Simulation summary

TiNbO<sub>4</sub> (space group Cmmm) / PBEsol / V/N: 11 Å³/atom
HfRh<sub>3</sub> (space group Pm-3m) / r2SCAN+rVV10 / V/N: 15 Å³/atom [experiment: volume = 14.96 Å³/atom (diffraction)]
Ge<sub>9</sub>Si<sub>7</sub> (space group P3m1) / PBE / V/N: 22 Å³/atom
MgPd<sub>6</sub>Au (space group P4/mmm) / PBEsol / V/N: 15 Å³/atom
W<sub>4</sub>MoC<sub>5</sub> (space group Cm), at p = 5 GPa / PET-MAD-S 1.6 (machine-learned potential) / V/N: 10 Å³/atom
Ga<sub>2</sub>TeSe (space group P-3m1) / PBE+D3(BJ) / V/N: 27 Å³/atom
beta-gallium(III) selenide (space group Cc) / PET-MAD-S 1.6 (machine-learned potential) / V/N: 25 Å³/atom [experiment: volume = 24.56 Å³/atom (diffraction)]
Zr<sub>4</sub>O<sub>7</sub>Te (space group Pmm2) / MACE-MPA-0 (machine-learned potential) (remark: doubtful: it relaxed to a cell whose proportions differ from the given one's by over 8%) / V/N: 16 Å³/atom
PtNiSi2 (space group Pmn21) / MACE-MPA-0 (machine-learned potential) / V/N: 14 Å³/atom
W<sub>3</sub>MoO<sub>12</sub> (space group Cm), at p = 10 GPa / PBEsol / V/N: 13 Å³/atom
Ru<sub>5</sub>Cu<sub>2</sub>Al<sub>7</sub> (space group P4/mmm) / PBEsol / V/N: 13 Å³/atom
CSi<sub>3</sub> (space group P3m1) / LDA / V/N: 14 Å³/atom